Computed values

Formula  Space group  System  lab value  Method  Remark  Mean atomic volume [Å^3/atom]
Ag7Sn  No. 225  +1% biaxial strain in the (111) plane  -  DFT (LDA)  -  16.9
Cu4Ni  No. 12  -  -  TM  doubtful: the cell isn't fully relaxed  11.1
HfO3Sn  No. 160  started as R3m  -  DFT (LDA)  -  13.7
S7TeZr4  No. 160  -  -  DFT-PBEsol  -  23.6
Cd2GaLiTe4  No. 121  at 6 GPa  -  r²SCAN+D3(BJ)  -  28.1
OSZn2  No. 122  -  -  MACE-MPA-0+D3(BJ) (machine-learned potential)  -  15.3
NaS2Sc  No. 166  -  -  PET-MAD-S 1.6+D3(BJ) (machine-learned potential)  -  19.7
MnSn2  No. 140  -  volume 20.13 Å³/atom (diffraction)  DFT (LDA)  -  18.3
HfRuCuSi2  I-4m2  -  -  hybrid DFT (HSE06)  -  14.5
Mg3O4Zn  No. 47  +2.4% biaxial strain in the (001) plane  -  DFT (r2SCAN)  -  9.7
HfPt3Zn3Zr2  No. 38  -  -  PET-OMat-S (machine-learned potential)  -  17.6
GeV5  No. 65  at 5 GPa  -  r²SCAN+D3(BJ)-ATM  -  12.9